According to HSE06, BaSrCaFeO6 (F-43m) has a largest local magnetic moment (spin contribution) of 2.630 μB.
At the r²SCAN level, CKO5Pu (P63/mmc) shows a largest local magnetic moment (spin contribution) of 3.283 μB.
At the HSE06 level, Sb substituting for Zn (site 2 of 2) in Zn2SiO4 (R-3) (1 in 12) (remark: doubtful: differences from other cells or methods may come from unequal k-meshes, smearings or other settings) shows a largest local magnetic moment (spin contribution) of 0.165 μB.
At the r²SCAN level, FeO4V (I-4m2) shows a largest local magnetic moment (spin contribution) of 3.793 μB. As measured, FeO4V (P-1) has an ordered moment of 4.51 μB (for Fe, the largest of three sites, along the ellipse's major axis, at 2 K, by neutron diffraction).
According to PBEsol, O5Ti2V (C2/c) (remark: doubtful: it relaxed to a cell whose proportions differ from the given one's by over 8%) has a largest local magnetic moment (spin contribution) of 1.595 μB.
At the HSEsol level, the (001) surface of Gd2O5Zr (Cmcm) (10.9 Å film) shows a largest local magnetic moment (spin contribution) of 6.912 μB.
According to LDA, the (100) surface of CuF3Na (Pnma) (5.6 Å film) has a largest local magnetic moment (spin contribution) of 0.000 μB.
According to r²SCAN+rVV10, the (001) surface of Br2Cr (P42/mnm) (5.6 Å film) has a largest local magnetic moment (spin contribution) of 3.902 μB.
At the PBEsol+U level, the (010) surface of KMnF4 (P21/c) (7.7 Å film) shows a largest local magnetic moment (spin contribution) of 3.747 μB.
At the r²SCAN level, Ba2ZnReO6 (Fm-3m) shows a largest local magnetic moment (spin contribution) of 0.561 μB.
According to MVS, a Hg substitutional on Tl (HgTl) (site 1 of 2) in AcSe4Tl2Y (P2/m) (1 in 8) has a largest local magnetic moment (spin contribution) of 0.375 μB.
At the r²SCAN level, the (11-20) surface of O6Pb2RuTa (R-3) (11.3 Å film) shows a largest local magnetic moment (spin contribution) of 0.673 μB.
At the r²SCAN level, the (10-10) surface of CrKS2 (P-3m1) (6.2 Å film) shows a largest local magnetic moment (spin contribution) of 3.098 μB.
At the r²SCAN level, the (10-10) surface of BaO8RuV2 (P-3m1) (4.8 Å film) shows a largest local magnetic moment (spin contribution) of 0.571 μB.
According to HSE06, a W substitutional on In (WIn) in InO3Y (P63cm) (1 in 6) (remark: doubtful) has a largest local magnetic moment (spin contribution) of 0.469 μB.
According to r²SCAN, Mn3NaO6 (C2/m) has a largest local magnetic moment (spin contribution) of 2.382 μB.
At the TASK level, a neutral H vacancy (VH) (site 4 of 4) in AgCN4H4 (P-1) (40-atom cell) (remark: doubtful: differences from other cells or methods may come from unequal k-meshes, smearings or other settings) shows a largest local magnetic moment (spin contribution) of 0.458 μB.
According to PBEsol, a 2D sheet of Cl6Mg2Mn has a largest local magnetic moment (spin contribution) of 4.448 μB.
According to PBEsol, the (001) surface of VAlF5 (Immm) (3.8 Å film) (remark: doubtful: the cell isn't fully relaxed) has a largest local magnetic moment (spin contribution) of 2.436 μB.
According to HSE06, the (010) surface of O4VW (Pbcn) (16.6 Å film) (remark: not the ground state) has a largest local magnetic moment (spin contribution) of 2.234 μB.
According to HSE06+D3(BJ), a neutral H vacancy (site 3 of 3) in NaH3O2 (Pbca) (48-atom cell) (remark: doubtful: differences from other cells or methods may come from unequal k-meshes, smearings or other settings) has a largest local magnetic moment (spin contribution) of 0.294 μB.
At the mBJ level, BaSrZrMnO6 (F-43m) (remark: not the ground state) shows a largest local magnetic moment (spin contribution) of 2.545 μB.
According to PBEsol, Br3RbV (P63/mmc) has a largest local magnetic moment (spin contribution) of 2.590 μB. In experiments on it, the ordered moment is 1.53 μB (for V, neutron diffraction).
At the HSE06 level, a 2D sheet of FeGeOSe (Pca21) (2 layers) (remark: not the ground state; doubtful: the cells may differ in a second way, such as a distortion that only some of them made, so their differences needn't come from the stated change) shows a largest local magnetic moment (spin contribution) of 3.552 μB.